Simulation summary

With MACE-MPA-0+D3(BJ) (machine-learned potential), we obtain for ordered In$_{0.5}$Al$_{0.5}$P (space group P$\bar{4}$m2, #115) a mean atomic volume of 23 A^3/atom.
As measured, LaB6 (Pm-3m) has a volume of 10.26 Å³/atom (diffraction). Calculations on lanthanum hexaboride (space group Pm$\bar{3}$m, #221) with PET-MAD-S 1.6 (machine-learned potential) yield a mean atomic volume of 10 A^3/atom.
Calculations on a two-dimensional structure of GaSbSe$_{2}$Te with PBE yield a lattice constant a of 4.004 Å, a mean nearest-neighbour distance of 2.757 Å, a thickness d from the bottommost to the topmost atom of 6.785 Å, a shortest Sb–neighbor distance in the first coordination shell of 2.793 Å and a distance from Sb to its farthest first-shell neighbor of 3.135 Å.
As measured, GeO2 (P42/mnm) has a volume of 9.26 Å³/atom (diffraction). With PET-OMat-S (machine-learned potential), we obtain for germanium(IV) oxide (space group C2/c, #15) a mean atomic volume of 17 A^3/atom.
With PET-OMat-S (machine-learned potential), we obtain for Zn2SeTe (space group P3m1) (-0.75% biaxial strain in the (11-20) plane) (remark: without LO-TO splitting) a highest phonon wavenumber at q = 0 (without LO–TO splitting) of 202 cm^-1.
Calculations on Ba$_{3}$SnTi$_{2}$O$_{9}$ (barium tin titanium oxide) (space group P4/mmm, #123) (at 4 GPa) with MACE-MPA-0 (machine-learned potential) yield a mean atomic volume of 13 A^3/atom.
Calculations on Sn$_{4}$Ge$_{3}$ (tin germanide) (space group C2/m, #12) (-1.2% biaxial strain in the (010) plane) with PBE yield a mean atomic volume of 25 A^3/atom.
Experiment gives unstrained InSb (F-43m) a volume of 34.12 Å³/atom (diffraction). Calculations on indium monoantimonide (+0.5% uniaxial strain along [001]) with PBE yield a mean atomic volume of 37 A^3/atom.
Calculations on WMo3O12 (space group Pm) with rVV10 yield a formation enthalpy of -2.1 eV per atom.
Experiment gives unstrained Na2SrGeS4 (trigonal, R3c) a density of 2.998 g/cm³ (calculated from lattice parameters). With r2SCAN, we obtain for Na2SrGeS4 (space group I-42m) (+1.5% uniaxial strain along [001]) a lattice constant a of 7.121 Å, a length of lattice vector c of 7.622 Å, a ρ$_{calc}$ of 2.874 g/cm^3, a mean nearest-neighbour distance of 2.452 Å, a shortest Ge–neighbor distance in the first coordination shell of 2.222 Å and a distance from Ge to its farthest first-shell neighbor of 2.222 Å.
Calculations on Al2AsSb (space group F-43m) (-0.5% biaxial strain in the (001) plane) with PBEsol yield a directional harmonic mean hole mass ⟨1/m$_{h}$*⟩⁻¹ of 0.185 m₀, a strain energy of 0.394 meV per atom and a mean biaxial stress (tension positive) of -0.461 GPa.
Calculations on ordered InAs$_{0.4}$Sb$_{0.6}$ (space group R3m, #160) with PBEsol yield a mean atomic volume of 32 A^3/atom.
Calculations on Sn$_{7}$Si$_{5}$ (tin silicide) (space group P3m1, #156) (+1.2% uniaxial strain along [11-20]) with PBEsol yield a lattice constant a of 4.243 Å, a length of lattice vector c of 21.43 Å, a ρ$_{calc}$ of 4.786 g/cm^3, a mean nearest-neighbour distance of 2.589 Å, a shortest Sn–neighbor distance in the first coordination shell of 2.600 Å and a distance from Sn to its farthest first-shell neighbor of 2.787 Å.
With PBE, we obtain for delafossite copper indium oxide (+1% biaxial strain in the (0001) plane) (remark: doubtful) a mean biaxial stress (tension positive) of 1.608 GPa.
With PET-OMAD-S (machine-learned potential), we obtain for WMoO4 (space group Cmmm) a G$_{H}$ of 128.0 GPa, a Hill-averaged Young's modulus of 332.8 GPa, a Poisson's ratio ν$_{H}$ in the Hill approximation of 0.300, an aggregate compressional wave velocity V$_{P}$ of 7.162 km/s, a transverse elastic wave velocity in the polycrystal of 3.832 km/s and a Debye temperature derived from elastic moduli of 574.5 K.
Calculations on Mn$_{2}$ZrSnO$_{6}$ (manganese zirconium tin oxide) (space group R3, #146) with PBE+U yield a maximum spin magnetic moment on a single atom of 4.493 Bohr magnetons.